DFT results

formula  space group  system  measured  theory  remark  result
trigonal As2Sr3  P-3m1  -  -  N12  -  compression modulus 34 GPa
hexagonal AlC2Hf4Ru  P-6m2  -  -  r2SCAN meta-GGA  -  average volume per atom 15.8 Å3/atom
cubic C  Fd-3m  -2.4% equibiaxial strain in (110)  -  SCC-DFTB (tight binding)  -  E(ε) − E(0) 31.29 meV atom⁻¹; average of the two in-plane principal stresses (tension taken as positive) -39.07 GPa
trigonal ordered Ga0.625In0.375P  P3m1  -  -  GFN1-xTB (tight binding)  -  c44 27.05 GPa; ν_VRH 0.295; empirically estimated Vickers hardness 5.104 GPa; speed of sound (longitudinal, polycrystalline) 5.303 km/s; polycrystalline transverse sound velocity 2.860 km/s; Debye temperature (elastic) 331.2 K
monoclinic Cd2K2STe2  C2/m  -  -  r2SCAN meta-GGA  -  conduction-band effective mass 0.22 m0
tetragonal CoGeIrTi  I-4m2  -  -  HSE06 hybrid DFT  -  calculated E_gap 0.00 eV
rhombohedral Hg4Mg3Se2Te5  R3m  -  -  PET-OMat-S (machine-learned potential)  -  heat of formation -0.50 eV per atom
La6Al2O  Fm-3m  -  -  DFT (PBEsol)  -  lowest q = 0 optical phonon frequency ν_opt (minus sign if imaginary) 19.20 cm^-1
tetragonal Fe3MoSi2  P4/mmm  uniaxial strain ε = +0.8% along [001]  -  HISS  -  average volume per atom 10.7 Å3/atom
In2BP2Sb  P3m1  -  -  MS-B86bl  -  calculated E_gap 0.00 eV
In2Ga2S2TeSe  Pm  -  -  HSE06 hybrid DFT  -  calculated E_gap 1.72 eV
In2GaN3  P3m1  -  -  r2SCAN+SOC  -  average volume per atom 14.2 Å3/atom
monoclinic Co2GeRhY2  C2/m  -  -  WC  -  calculated E_gap 0.00 eV
tetragonal OV  P4/nmm  -  -  optB88-vdW  without LO-TO splitting  highest-frequency Γ mode without LO–TO splitting 499 cm^-1
Al5C3N  P63mc  +2% biaxial strain in the (0001) plane  -  r2SCAN meta-GGA  -  ε⊥ (normal to the (0001) plane) -0.613 %
orthorhombic ordered HgS0.25Te0.75  Amm2  -  -  AK13  -  calculated E_gap 0.00 eV
defect chalcopyrite Ga2MnSe4  -  -  ordered moment 4.8 μB (for Mn, neutron powder diffraction at 4.2 and 3 K)  mBJ  -  largest local magnetic moment (spin contribution) 4.255 Bohr magnetons
cubic AlLiPdTi  F-43m  -  -  DFT (PBEsol)  -  harmonic mean of the directional hole effective masses 1.182 m0; G_Hill 77.41 GPa; E_VRH 192.8 GPa; c11 184.5 GPa; c12 97.05 GPa
CaPdAlSi2  I-4m2  -  -  DFT (PBEsol)  -  D(E) averaged from about 0.2 eV below to about 0.2 eV above EF 0.219 states/eV per atom; G_Hill 56.66 GPa; E_VRH 143.4 GPa; c11 166.6 GPa; c12 51.65 GPa; c13 68.67 GPa
monoclinic Au3Sn4  C2/m  -  -  r2SCAN meta-GGA  -  D(E) averaged from about 0.2 eV below to about 0.2 eV above EF 0.362 states/eV per atom; G_Hill 14.20 GPa; E_VRH 40.20 GPa; ν_VRH 0.415; speed of sound (longitudinal, polycrystalline) 3.053 km/s; polycrystalline transverse sound velocity 1.161 km/s
trigonal Bi2CaMg2  P-3m1  -0.75% equibiaxial strain in (0001)  -  DFT (PBEsol)  without LO-TO splitting  highest-frequency Γ mode without LO–TO splitting 235 cm^-1
Ni3V2O8  Cmce  -  ordered moment 2.28 μB (single crystal, for Ni, 0.1 K, single-crystal neutron diffraction)  DFT (PBEsol)  -  frequency of the highest optical mode at Γ in the computed cell 813.6 cm^-1; largest local magnetic moment (spin contribution) 1.485 Bohr magnetons
tetragonal Cd3S4Sn  P4/mmm  same cell size and shape as Pb3SnS4  -  DFT-LDA  -  D(E) averaged from about 0.2 eV below to about 0.2 eV above EF 0.110 states/eV per atom
monoclinic AgGeS2Se  C2/m  +3% (001) biaxial strain, out-of-plane dimension fixed  -  r2SCAN+SOC  -  calculated E_gap 0.00 eV